First-principles data

* Fe2Sn3Pb (Fmm2): SevenNet-l3i5 (machine-learned potential) isotropic aggregate V_S 1.417 km s⁻¹, Debye temperature derived from elastic moduli 175.1 K
* orthorhombic AlCoNiCu (No. 47): HSE06 calculated bandgap 0.00 eV
* tetragonal Nb2Te (No. 129): r2SCAN+D3(BJ) DOS within ~0.4 eV of E_F 0.624 states/eV per atom
* tetragonal Ta5WAu2 (No. 115): r2SCAN D_calc 17.70 g/cm3, mean distance to the closest neighbouring atom 2.662 Å, cell length a 5.187 Å, unit-cell edge length c 5.168 Å, avg. distance from W to its 14 NNs 3.007 Å, avg. distance from Ta to its 14 NNs 3.012 Å
* Y4ScSb5, (100) thin film, about 14 Å thick ({310} on the underlying cubic axes), with La for the outermost Y: PBEsol DOS within ~0.2 eV of E_F 0.160 states/eV per atom
* InGaF6 (R-3): HSE06 formation energy -2.73 eV atom⁻¹
* hexagonal Ti2Cu3Al (No. 194): r2SCAN+D3(BJ) (remark: doubtful: it includes the strain energy of another functional's geometry) formation energy -0.28 eV atom⁻¹
* monoclinic CdAs2 (cadmium diarsenide) (No. 14): PET-OMAD-S (machine-learned potential) volume 27.1 Å^3/atom
* NaLa2TaO6 (R3), neutral Na-on-La antisite (site 1 of 2), 30-atom cell: PBEsol (remark: doubtful: the cell, or its vacuum, may be too small for this result) largest atomic spin magnetic moment 0.753 μB
* FeCo3Pd3 (Imm2), (100) surface, 6.6 Å film: LDA E_vac − E_F 4.46 eV
* CaY2Ag6 (P6/mmm): optPBE-vdW DOS within ~0.2 eV of E_F 0.625 states/eV per atom
* cubic ZrTaCo4 (No. 216): HSE06 DOS within ~0.4 eV of E_F 0.518 states/eV per atom, spin polarization near the Fermi level 37.12 %, largest atomic spin magnetic moment 1.897 μB
* AgCuNiSn (P21/m), (010) surface, 4.3 Å film: r2SCAN E_vac − E_F 4.37 eV
* Er2Ru3AuSn2 (P-4m2): r2SCAN volume 18.1 Å^3/atom
* NiCu2Al2, (0001) thin film, about 10 Å thick (on the ordered crystal's own axes), with Mg for the outermost Al: LDA E_vac − E_F 4.26 eV
* cubic W (tungsten) (No. 223), substitutional Sn (Sn_W) (14-fold site), 1 in 32: r2SCAN substitution energy E_sub 1.97 eV
* orthorhombic Pb6SeTe5 (No. 47), neutral missing Te atom (v_Te) (site 3 of 3), 24-atom cell, from the pure elements: HSE06 (remark: doubtful: it includes the strain energy of another functional's geometry) defect formation energy 2.20 eV
* tetragonal WPtAu(110) surface (No. 129), 9.8 Å film: r2SCAN E_vac − E_F 4.90 eV
* cubic Cs2LiFeCl6 (No. 225): PBEsol (remark: not the ground state) bulk modulus B_0 25 GPa
* tetragonal SrRuCoAs2 (No. 119), neutral Ru antisite on the Co site (Ru_Co), 25-atom cell, from the pure elements: PET-OMat-S (machine-learned potential) defect formation energy -0.09 eV
* RuCoNi2Al4 (P4/mmm), In substituting for Ru, 1 in 4: r2SCAN (remark: doubtful: it includes the strain energy of another functional's geometry) substitution energy E_sub 3.79 eV
* monoclinic In7As3Sb4 (No. 12), Sn dopant on an In site (Sn_In) (next to 1 As and 5 Sb), 1 in 21: PBEsol DOS within ~0.4 eV of E_F 0.497 states/eV per atom
* BiSeI (P21/m), sheet, 1 layer: HSE12 E_vac − E_CBM 4.34 eV [experimental value: BiSeI (Pnma): electron affinity 4.1 eV (film, UPS ionisation energy minus the measured optical gap)]
* Hf3Si2 (P4/mbm), Cd substituting for Hf (6-fold site), 1 in 18: PET-OMat-S (machine-learned potential) substitution energy E_sub 3.02 eV